gamma-magnesium dihydride, under uniaxial strain of +0.8% in the [010] direction by r2SCAN+D4 -> volume 9.7 Å³ per atom [lab value: unstrained MgH2 (P42/mnm): volume = 10.27 Å³/atom (diffraction)]